DFT results

When W2C (phase not stated) is measured, the formation enthalpy is -26.359 kJ/mol, or -0.091064 eV/atom (298 K). According to DFT-r2SCAN, zeta-Fe2N-type tungsten semicarbide has a formation enthalpy of -0.01 eV atom⁻¹.

At the DFT-HSE06 level, ordered Mg₀.₅Cd₀.₅BeTe₂ (space group I-42m) shows a calculated E_g^dir of 2.93 eV.

Experimentally, CrVO4 (Cmcm) has an ordered moment of 2.1 μB (powder, for Cr, 4.2 K, low-resolution neutron diffraction). At the DFT-r2SCAN level, CrVO4 (space group Cmmm) shows a largest atomic magnetic moment of 2.08 Bohr magnetons, a volume magnetization μ_0M of 0.61 T, a magnitude of the spin polarization at the Fermi level of 100 % and an energy change from FM to the most stable non-FM ordering of 20 meV per magnetic atom.

At the DFT-r2SCAN level, a ferroelectric monopotassium phosphate(111) slab shows a surface energy γ of 0.35 J/m2.

According to r²SCAN+rVV10, a Cs₂Ba₂SrO₄(0001) slab (space group P3m1) has a χ (semilocal DFT) of -0.24 eV and an IE (semilocal DFT) of 1.55 eV.

According to DFT-HSE06, TlNb₃O₈ (space group C2/m) has a calculated E_g of 3.31 eV.

According to DFT-r2SCAN, Au₂Ti₆N₅ (space group R-3m) has a bulk modulus B of 225 GPa.

According to DFT-r2SCAN, a LiMgOF(001) slab (space group P4/nmm) has a surface energy γ of 0.48 J/m2.

At the DFT-r2SCAN level, VRu₃ (space group P-3m1) shows a calculated density of 10.84 g/cm3, an energy relative to the most stable decomposition products of 158 meV per atom, a cohesive energy of the solid of 5.93 eV atom⁻¹ and a D(E_F) of 0.72 per eV per atom.

At the DFT-r2SCAN level, HoInO₃ (space group Pnma) (remark: 4f moments left out) shows a magnetic moment per atom of 0.00 μB/atom.

At the DFT-r2SCAN level, a neutral V_Y center in YOsB₂ (space group Pnma) (Y-rich limit) shows an energy of formation of 4.34 eV.

According to DFT-r2SCAN, GaZr₃N₂ (space group P6₃/mmc) has a modulus of elasticity in shear of 114 GPa and a Young's modulus (Y) of 283 GPa.